C7H5LaO7S (P-1): calculated and measured properties

### Volume
| source | value | notes |
|---|---|---|
| r2SCAN+rVV10 | 10.91 Å³/atom | calculated |
| measured | 11.18 Å³/atom | 293 K, diffraction |